Computed values

According to r²SCAN+rVV10, the Ni2Pt4Fe3(100) surface (space group C2/m, #12) (3.9 Å film) has an average DOS within approximately ±0.2 eV of the Fermi level of 0.698 states/eV per atom and a spin polarisation of the electronic states near the Fermi level of -57.62 %.
According to r²SCAN, Y10CdAg (space group I4/mmm) has a theoretical density of 5.007 g/cc, an average nearest-neighbour interatomic distance of 3.391 Å, an a-axis lattice constant of 5.101 Å, a c-axis lattice parameter of 28.28 Å, an Ag–neighbour distance averaged over the 8 closest atoms of 3.188 Å and a Cd–neighbour distance averaged over the 8 closest atoms of 3.188 Å.
At the r²SCANh level, ordered YSc2.5In0.5N4 (space group P4/mmm, #123) shows a computed max. energy gap near EF of 1.224 eV and a computed occupied-unoccupied gap of 1.224 eV.
According to PBEsol, Cd substituting for Bi in Bi2MnS4 (space group I4_1/amd, #141) (1 in 8) has an a-axis lattice constant of 7.785 Å, a c-axis lattice parameter of 11.02 Å, a ⟨dNN⟩ (dopant site, 6-fold coordination) of 2.692 Å and a relative variation of the volume per atom of -2.600 %.
At the r²SCAN level, Zr6Hf18N11F (space group Cm, #8) shows an average DOS within approximately ±0.4 eV of the Fermi level of 0.578 states/eV per atom.
According to r²SCAN, Zn substituting for Cu (6-fold site) in Cu7LaO12 (space group Im-3, #204) (1 in 14) has an average DOS within approximately ±0.4 eV of the Fermi level of 0.352 states/eV per atom.
According to PBEsol, ordered Zr0.5Ti0.5O2 (space group P-42_1m, #113) has an E_f of -3.3 eV/atom. Experimentally, ZrTiO4 (alloy, Pbcn) has a formation enthalpy of -2024 kJ/mol, or -3.496 eV/atom (298.15 K, oxide-melt solution calorimetry).
At the r²SCAN level, Ba2SrCaTe4 (space group P2/m) shows a θD from the mean sound velocity of 199.7 K.
According to LDA, the Y2MgF8(001) surface (space group C2/m, #12) (4.3 Å film) (remark: doubtful: it includes the strain energy of another functional's geometry) has a surface formation energy of 0.5 J/m^2.
At the r²SCAN+D3(BJ) level, an ultrathin sheet of Pt4VS3Se7 (space group Cm, #8) (2 layers) shows a cleavage energy Ecl of 0.5 J/m^2.
According to PBEsol+DMFT, CrMg5Si6O18 (space group Imm2, #44) (close pair) has a highest long-lived on-site d-electron moment in the paramagnetic (PM) phase of 3.877 μ_B and a maximum short-time (τ = 0) d-shell moment of 3.922 μ_B.
According to AM05, a neutral Ne interstitial in IrZnIn2 (space group P63/mmc) (32-atom cell, from the pure elements) (remark: doubtful: it includes the strain energy of another functional's geometry) has a formation energy E_f of 2.5 eV.